Q: What does rVV10 give for S_Pt[0] (site 2 of 4) in Pt4S4Se3Te in Pm, No. 6 (periodic cell with 24 atoms)?
A: The density of states within about 0.4 eV of the Fermi energy is 0.253 states/eV per atom.

Q: What does DFT (LDA) give for Va_Al[0] (14-fold site) in V2Al3 in C2/m, No. 12 (periodic cell with 30 atoms)?
A: The density of states within about 0.4 eV of the Fermi energy is 0.664 states/eV per atom.

Q: What does MACE-MPA-0+D3(BJ) (machine-learned potential) give for Vac_In[0] in In2Se5 in I4/m, No. 87 (supercell size: 28 atoms, chemical potential limit: In-rich)?
A: The formation energy E_f is 2.33 eV.

Q: What does r2SCAN+rVV10 give for the (010) surface of Sr2Sc2O5 in C2/m (8.2 Å film)?
A: The surface energy is 1.25 J/m2.

Q: What does r2SCAN+D3(BJ) give for a freestanding sheet of HfZr2TiS8 in Pm, No. 6 (2-layer)?
A: The valence band maximum below the vacuum level is 6.57 eV.

Task: estimate the PET-OMat-S (machine-learned potential) result for Ir3Si2 in P-3m1.
Answer: formation energy per atom -0.62 eV atom⁻¹

Task: estimate the DFT (LDA) result for V4AuC3 in P63/mmc, No. 194.
Answer: density of states within about 0.4 eV of the Fermi energy 0.594 states/eV per atom

Q: What does DFT (r2SCAN) give for Cs2PdI2Cl4 in I4/mmm, No. 139?
A: The cell volume per atom is 33.5 Å^3/atom.
Experimentally, it has a volume of 33.15 Å³/atom (diffraction).

Task: estimate the PBEsol+SOC result for the TlFeBr3(010) surface in Pnma, No. 62 (3.8 Å thick film).
Answer: surface energy 0.04 J/m2

Task: estimate the TM result for the fcc platinum(111) surface (9.0 Å thick film).
Answer: surface energy 2.08 J/m2
In the lab, Pt (Fm-3m) shows a mean surface energy of 2.28 J/m² (polycrystal).

Q: What does DFT (PBEsol) give for Mg2Ge2SbAs2P in C2, No. 5?
A: The cell volume per atom is 25.4 Å^3/atom.

Task: estimate the DFT (r2SCAN) result for Sc_Ca in SrCa2Zn9 in C2/m, No. 12 (substitution level 1/6).
Answer: lattice constant a 9.514 Å, cell parameter along the b axis 5.487 Å, lattice parameter c 9.103 Å, mean dopant-site bond length (CN = 16) 3.196 Å and change in cell volume per atom -1.568 %

Task: estimate the r2SCAN+D3(BJ) result for Bi_S (site 1 of 3) in wurtz-stannite Ag2CdSiS4 (substitution level 1/16).
Answer: total spin magnetic moment of the cell 1 μB and largest atomic spin magnetic moment 0.257 μB

Task: estimate the hybrid DFT (HSE06) result for Sb_Ti in SrTiO3 (strontium titanium trioxide) in Imma, No. 74 (substitution level 1/6) (remark: doubtful: it includes the strain energy of another functional's geometry).
Answer: substitution energy 6.99 eV

Q: What does hybrid DFT (HSE06) give for the Rb2LiAlF6(11-20) surface in P-3m1, No. 164 (8.8 Å thick film)?
A: The mean distance to the closest neighbouring atom is 1.998 Å, the film thickness t from the outermost nuclear positions is 8.323 Å and the minimum interatomic distance is 1.802 Å.

Task: estimate the optPBE-vdW result for As_Te (site 1 of 2) in In4Te2SeS in R3m, No. 160 (substitution level 1/8).
Answer: substitution energy 1.03 eV

Q: What does v2-sregTM give for Zr_Nb in TiNbV4 in F-43m, No. 216 (substitution level 1/4)?
A: The density of states within about 0.4 eV of the Fermi energy is 1.763 states/eV per atom.

Task: estimate the DFT (r2SCAN) result for the Co3Cu2Al8(110) surface in Cmmm, No. 65 (19.6 Å thick film).
Answer: surface energy 1.54 J/m2

Task: estimate the hybrid DFT (HSE06) result for Na4AuCoO5 in Cmcm, No. 63.
Answer: calculated widest gap in the density of states around EF 3.695 eV, calculated gap between the highest occupied and lowest unoccupied levels 3.695 eV and largest atomic spin magnetic moment 2.941 μB

Task: estimate the hybrid DFT (HSE06) result for SrVP2O8 in C2/m (remark: doubtful).
Answer: calculated widest gap in the density of states around EF 2.811 eV

Task: estimate the DFT (r2SCAN) result for H_O in C-type yttrium sesquioxide (substitution level 1/24).
Answer: total spin magnetic moment of the cell 1 μB and largest atomic spin magnetic moment 0.057 μB

Q: What does DFT (r2SCAN) give for HfTa4C3N in Cm?
A: The formation energy per atom is -0.88 eV atom⁻¹.

Task: estimate the optPBE-vdW result for TiGeN2O in Cc, No. 9.
Answer: calculated widest gap in the density of states around EF 2.603 eV and calculated gap between the highest occupied and lowest unoccupied levels 2.603 eV

Task: estimate the DFT (PBEsol) result for Ni substituting for Cu in AgCu4Bi in F-43m (1 in 16).
Answer: density of states within about 0.4 eV of the Fermi energy 0.345 states/eV per atom